MoS2Cl3 [P21/c] was studied in r2SCAN+U+rVV10, where its net magnetic moment μ equals 0.00 Bohr magnetons per atom.
monoclinic Au2BaSr4 [P2_1/m] was studied in r2SCAN, where its net magnetic moment μ equals 0.00 Bohr magnetons per atom.
Within r2SCAN+rVV10, monoclinic Ba6I3IrS2 [C2/m] is found to have a net magnetic moment μ of 0.00 Bohr magnetons per atom.
monoclinic FK2N2 [C2/m] was studied in r2SCAN, where its net magnetic moment μ equals 0.00 Bohr magnetons per atom.
monoclinic AlO12Pu3Tl2 [C2/m] was studied in r2SCAN, where its net magnetic moment μ equals 0.00 Bohr magnetons per atom.
Within r2SCAN+U, Tl2Np3TeO12 [P-1] is found to have a net magnetic moment μ of 0.17 Bohr magnetons per atom.
Within r2SCAN+rVV10, trigonal CuITh [P-3m1] is found to have a net magnetic moment μ of 0.00 Bohr magnetons per atom.
Y3PdSi2 [Pnma] was studied in r2SCAN, where its net magnetic moment μ equals 0.00 Bohr magnetons per atom.
monoclinic InO12Pu3Tl2 [C2] was studied in r2SCAN, where its net magnetic moment μ equals 0.17 Bohr magnetons per atom.
Within r2SCAN+rVV10, Ba6RhS2Br3 [C2/m] is found to have a net magnetic moment μ of 0.00 Bohr magnetons per atom.
Within r2SCAN+rVV10, orthorhombic Ag2AsBaS4 [I222] is found to have a net magnetic moment μ of 0.00 Bohr magnetons per atom.
monoclinic Ba4PtRh [C2/c] was studied in r2SCAN+rVV10, where its net magnetic moment μ equals 0.00 Bohr magnetons per atom.
Within r2SCAN+rVV10, monoclinic Ba4ORh [P2/m] is found to have a net magnetic moment μ of 0.00 Bohr magnetons per atom.
Within r2SCAN+rVV10, rhombohedral Cl3ORb6 [R-3c] is found to have a net magnetic moment μ of 0.00 Bohr magnetons per atom.
Within r2SCAN+rVV10, monoclinic Ba4PPt [P2/m] is found to have a net magnetic moment μ of 0.00 Bohr magnetons per atom.
Within r2SCAN, tetragonal AgBa4Sr3 [P4/mmm] is found to have a net magnetic moment μ of 0.00 Bohr magnetons per atom.
InGaIrO6 [P-31c] was studied in r2SCAN, where its net magnetic moment μ equals 0.00 Bohr magnetons per atom.
Within r2SCAN, orthorhombic BaLa2Ru [Pmmn] is found to have a net magnetic moment μ of 0.00 Bohr magnetons per atom.
Within r2SCAN+rVV10, monoclinic BiCaF6 [C2/m] is found to have a net magnetic moment μ of 0.00 Bohr magnetons per atom.
Sr4PSe2 [Cmcm] was studied in r2SCAN+rVV10, where its net magnetic moment μ equals 0.00 Bohr magnetons per atom.
Mn(CO3)(O2) [P1] was studied in r2SCAN+U+rVV10, where its net magnetic moment μ equals 0.43 Bohr magnetons per atom.
Within r2SCAN, monoclinic Cr3Pd2 [C2/m] is found to have a net magnetic moment μ of 0.00 Bohr magnetons per atom.
trigonal BiO6SrTe [P-31c] was studied in r2SCAN, where its net magnetic moment μ equals 0.00 Bohr magnetons per atom.
In the lab, CuFeO2 (R-3m) shows a saturation moment per atom of 1.25 μB (delafossite, rhombohedral, powder, in a saturating field, 8 K, pulsed-field magnetization). rhombohedral cuprous ferrite was studied in HSEsol (remark: in its own antiferromagnetic order), where its net magnetic moment μ equals 0.00 Bohr magnetons per atom.
Within r2SCAN, tetragonal Ce4O10Pu [I4/mmm] is found to have a net magnetic moment μ of 0.27 Bohr magnetons per atom.
Within r2SCAN, tetragonal ordered Ba0.5Sr1.5Mg [P4/mmm] is found to have a net magnetic moment μ of 0.00 Bohr magnetons per atom.
triclinic AuCu2F8 [P-1] was studied in r2SCAN+rVV10, where its net magnetic moment μ equals 0.27 Bohr magnetons per atom.
La2Y2Ge2N [I4/mmm] was studied in r2SCAN, where its net magnetic moment μ equals 0.00 Bohr magnetons per atom.
monoclinic BiEuO6Ra2 [C2/m] was studied in r2SCAN, where its net magnetic moment μ equals 0.00 Bohr magnetons per atom.
Within r2SCAN, Ca2Al [C2/m] is found to have a net magnetic moment μ of 0.02 Bohr magnetons per atom.
monoclinic CdNa2PaS4 [P2/m] was studied in r2SCAN, where its net magnetic moment μ equals 0.00 Bohr magnetons per atom.
Sr4Ca [C2/m] was studied in r2SCAN, where its net magnetic moment μ equals 0.01 Bohr magnetons per atom.